First-principles data

smithsonite (zinc carbonate) [R-3c] was studied in PET-MAD-S 1.6 (machine-learned potential), where its cell volume per atom equals 9.3 Å³ per atom. In the lab, it shows a volume of 9.39 Å³/atom (diffraction).
Ru5Pt3 [Amm2] was studied in BEEF-vdW, where its cell volume per atom equals 14.6 Å³ per atom.
Within r2SCAN, SrMgS2O8 [P-3m1] is found to have a cell volume per atom of 13.1 Å³ per atom.
Within r2SCAN, As1 Ga1 In1 P1 [Pmm2] is found to have a cell volume per atom of 24.2 Å³ per atom.
As2 In1 P2 Tl3 [C2] was studied in PET-OMAD-S (machine-learned potential), where its cell volume per atom equals 28.2 Å³ per atom.
Ag1 Bi1 O4 Zn1 [I-4] was studied in MACE-MPA-0 (machine-learned potential) (remark: doubtful: it relaxed to a cell whose proportions differ from the given one's by over 8%), where its cell volume per atom equals 17.6 Å³ per atom.
Hf1 Pt2 Se3 Te3 [P3m1] was studied in HSE06+D3(BJ), where its cell volume per atom equals 22.5 Å³ per atom.
In4NAs2Bi [I-4] was studied in r2SCAN+SOC, where its cell volume per atom equals 26.6 Å³ per atom.